{"formula": "tetragonal Na2CdGeO4", "sg": "I-4", "xc": "DFT-r2SCAN", "volume [Å³ per atom]": 14.5}
{"formula": "rhombohedral nickel germanide (Ni3Ge2)", "sg": "R-3m", "xc": "SevenNet-l3i5 (machine-learned potential)", "volume [Å³ per atom]": 13.2}
{"formula": "InP", "sg": "P42/mnm", "xc": "PET-OMat-S (machine-learned potential)", "volume [Å³ per atom]": 27.9, "expt.": "InP (F-43m): volume 25.03 Å³/atom (diffraction)"}
{"formula": "normal spinel manganese gallium oxide", "xc": "DFT-PBEsol", "remark": "not the ground state", "volume [Å³ per atom]": 10.7}
{"formula": "triclinic ordered Cd0.8Mg0.2Se0.2Te0.8", "sg": "P1", "xc": "DFT-r2SCAN", "volume [Å³ per atom]": 33.5}
{"formula": "monoclinic BaCuSn intermetallic", "sg": "C2/m", "xc": "DFT (LDA)", "volume [Å³ per atom]": 27.5}
{"formula": "HfZr2N", "sg": "C2/m", "xc": "SevenNet-l3i5 (machine-learned potential)", "volume [Å³ per atom]": 18.1}
{"formula": "Ca3Sn5", "sg": "Cmcm", "xc": "DFT-r2SCAN", "volume [Å³ per atom]": 28.3}
{"formula": "VMoO5", "sg": "P4/n", "xc": "DFT-PBEsol", "volume [Å³ per atom]": 13.6, "expt.": "volume 13.30 Å³/atom (diffraction)"}
{"formula": "orthorhombic Ag2GeS2Te", "sg": "Imm2", "xc": "DFT-PBEsol", "volume [Å³ per atom]": 24.4}
{"formula": "monoclinic Ti2VPd8 intermetallic", "sg": "C2/m", "xc": "SevenNet-0 (machine-learned potential)", "remark": "doubtful: it relaxed to a cell whose proportions differ from the given one's by over 8%", "volume [Å³ per atom]": 15.2}
{"formula": "W3P2N", "sg": "P-62c", "xc": "mBEEF", "volume [Å³ per atom]": 12.9}
{"formula": "Pd3Ga", "sg": "P63/mmc", "xc": "DFT-r2SCAN", "volume [Å³ per atom]": 14.7}
{"formula": "orthorhombic HfAgAu3 intermetallic", "sg": "Amm2", "xc": "DFT-r2SCAN", "volume [Å³ per atom]": 18.2}
{"formula": "Ga2Al10As7PSb4", "sg": "Cm", "xc": "PET-MAD-S 1.6 (machine-learned potential)", "volume [Å³ per atom]": 24.8}
{"formula": "orthorhombic ScNbO4 (scandium orthoniobate)", "sg": "Cmmm", "xc": "AM05", "volume [Å³ per atom]": 11.8}
{"formula": "trigonal AlSCl", "sg": "P3m1", "xc": "vdW-DF-C09", "volume [Å³ per atom]": 23.0}
{"formula": "LiInSi2O6 clinopyroxene", "xc": "DFT-r2SCAN", "volume [Å³ per atom]": 11.3, "expt.": "volume 11.19 Å³/atom (diffraction)"}
{"formula": "cubic ZrNbCo4 intermetallic", "sg": "F-43m", "xc": "DFT-PBEsol", "volume [Å³ per atom]": 12.6}
{"formula": "tetragonal ordered Ga0.2Al0.8P0.4As0.6", "sg": "I-4m2", "xc": "DFT-HSE06", "volume [Å³ per atom]": 21.9}
{"formula": "orthorhombic Hf5Zn2Al intermetallic", "sg": "Fmmm", "xc": "DFT-HSE06", "volume [Å³ per atom]": 19.4}
{"formula": "monoclinic rubidium sodium copper arsenide (RbNaCuAs)", "sg": "P21/m", "xc": "DFT-r2SCAN", "volume [Å³ per atom]": 27.6}
{"formula": "tetragonal SmBiO2Br2", "sg": "P4mm", "xc": "DFT-PBEsol", "volume [Å³ per atom]": 20.3}
{"formula": "SrAs2SeS3", "sg": "P1", "xc": "DFT-r2SCAN", "volume [Å³ per atom]": 27.8}
{"formula": "monoclinic Bi3SbS8", "sg": "Cm", "xc": "r²SCAN+D3(BJ)", "volume [Å³ per atom]": 23.9}
{"formula": "monoclinic Sn3Se4S2", "sg": "Cm", "xc": "r²SCAN+D3(BJ)", "volume [Å³ per atom]": 25.2}
{"formula": "orthorhombic LaPd2Zn2 intermetallic", "sg": "Fmmm", "xc": "MACE-MPA-0 (machine-learned potential)", "volume [Å³ per atom]": 19.9}
{"formula": "SnO2", "sg": "I41/amd", "xc": "rigid-ion Morse (force field)", "volume [Å³ per atom]": 29.0, "expt.": "SnO2 (P42/mnm): volume 11.97 Å³/atom (diffraction)"}
{"formula": "monoclinic CsTaCl6 (caesium hexachlorotantalate)", "sg": "C2/m", "xc": "DFT-PBEsol", "volume [Å³ per atom]": 32.0}
{"formula": "hexagonal Ce6CoSn2 intermetallic", "sg": "P-62m", "xc": "DFT-PBEsol", "volume [Å³ per atom]": 24.5}
{"formula": "trigonal zirconium nitride (Zr2N)", "sg": "P-3m1", "xc": "PET-OMat-S (machine-learned potential)", "volume [Å³ per atom]": 16.4}
{"formula": "RhPd4Pt4", "sg": "Cm", "xc": "r²SCAN+SOC", "volume [Å³ per atom]": 14.9}